Computed values

Calculations on NbMnSe5 [P21/m] with rVV10 (remark: not the ground state) yield a volume of 23 A^3/atom. With r²SCAN, we obtain for LaRh2Ga2 [P4/nmm] a volume of 19 A^3/atom. Calculations on Y5ScSb6 [C2/m] ((001) biaxial strain, ε = -0.75%) with r²SCAN yield a volume of 29 A^3/atom. Calculations on As2SSe2 [R-3m] (P = 4 GPa) with LDA yield a volume of 20 A^3/atom. With BEEF-vdW, we obtain for MoMn2Ga [Fm-3m] (remark: doubtful) a volume of 14 A^3/atom. Calculations on VRh [P4/mmm] with HISS yield a volume of 13 A^3/atom. When it is measured, the volume is 13.58 Å³/atom (diffraction). Calculations on RuCo2Ni2Si10 [R3m] with r²SCAN yield a volume of 13 A^3/atom. Calculations on Fe7Co5PtNi [P4mm] (P = 10 GPa) with GGA-PBEsol yield a volume of 11 A^3/atom.